First-principles data

| Compound | Symmetry | Case | Method | Remark | Result | observed |
|---|---|---|---|---|---|---|
| ordered MoSe<sub>1.5</sub>Te<sub>0.5</sub> | - | 2D slab | DFT-PBEsol | doubtful | electron affinity 4.06 eV | - |
| GeGa<sub>2</sub>Te<sub>4</sub> | - | 2D slab, at the lattice parameters of GeSb<sub>2</sub>Te<sub>4</sub> | DFT-PBEsol | - | computed band gap 0.00 eV | - |
| ordered GeSe<sub>0.5</sub>S<sub>0.5</sub> | Pmc2<sub>1</sub> | +2.4% (001) biaxial strain, out-of-plane dimension fixed | rev-vdW-DF2 | - | computed band gap 1.19 eV | unstrained GeSe0.5S0.5 (alloy, Pnma): band gap = 1.28 eV (optical absorption) |
| vacancy-ordered double perovskite cesium hexaiodotellurate(IV) | - | - | DFT-PBEsol | - | lattice constant a 11.61 Å; density 4.905 g/cm³; mean distance to the nearest neighbour 3.193 Å | a = 11.72 Å (cubic), density = 4.7 g/cm³ (cubic) |
| BaCu<sub>3</sub>O<sub>4</sub> | Cmmm | biaxial ε<sub>∥</sub> = +3%, (001) plane | DFT (LDA) | - | volume 14.5 Å³/atom | unstrained BaCu3O4 (Cmmm): volume = 14.80 Å³/atom (diffraction) |
| defect stannite ZnGa2Se4 | I-42m | - | DFT-PBE | - | mean electron mass 0.12 m_e | - |
| Zr<sub>3</sub>Si<sub>3</sub>N<sub>8</sub> | Pm | at the lattice parameters of Ge<sub>3</sub>Si<sub>3</sub>N<sub>8</sub> | HSEsol | - | computed smallest direct gap 3.083 eV | - |
| magnesium metasilicate | R32 | - | rigid-ion Morse (force field) | without LO-TO splitting | top optical phonon 914 cm-1 | MgSiO3 (R-3): highest zone-centre phonon = 802 cm⁻¹ (powder, 293 K, Raman spectroscopy) |
| H<sub>3</sub>TeCCl<sub>3</sub> | P2<sub>1</sub>/c | ε_[010] = -2%, uniaxial | r2SCAN+D3(BJ) | - | volume 18.3 Å³/atom | unstrained H3TeCCl3 (P21/c): volume = 18.84 Å³/atom (diffraction) |
| silicon(IV) sulfide | P2<sub>1</sub>/c | biaxial ε<sub>∥</sub> = +1.5%, (100) plane | revPBE+D3(BJ) | - | volume 21.4 Å³/atom | unstrained SiS2 (I-42d): volume = 21.34 Å³/atom (diffraction) |
| W2MoS9 | Cmmm | - | WC | - | volume 27.3 Å³/atom | - |
| GaAlNAs | Pmm2 | - | LAK | - | density of states within about 0.2 eV of the Fermi level 0.111 states/eV per atom | - |
| ordered Ta<sub>1.6</sub>Nb<sub>0.4</sub>B | C2/m | - | DFT-PBEsol | - | density of states within about 0.4 eV of the Fermi level 0.617 states/eV per atom | - |
| BaPbTi<sub>2</sub>O<sub>6</sub> | Fm-3m | - | DFT-PBE | - | volume 12.8 Å³/atom | - |
| Pb<sub>2</sub>Si<sub>3</sub>C<sub>4</sub>Ge | P3m1 | - | rev-vdW-DF2 | - | volume 15.1 Å³/atom | - |
| Sc2TaNbO8 | C2 | on the lattice of Y2TaNbO8 | DFT-PBE | - | hole mass (harmonic mean over directions) 1.764 m_e | - |